1. CdZn3S4 [P-4m2]: r²SCAN theoretical band gap Eg 2.23 eV; vs experiment: Cd0.25Zn0.75S (alloy, P63mc): band gap = 3.2 eV (film, optical absorption)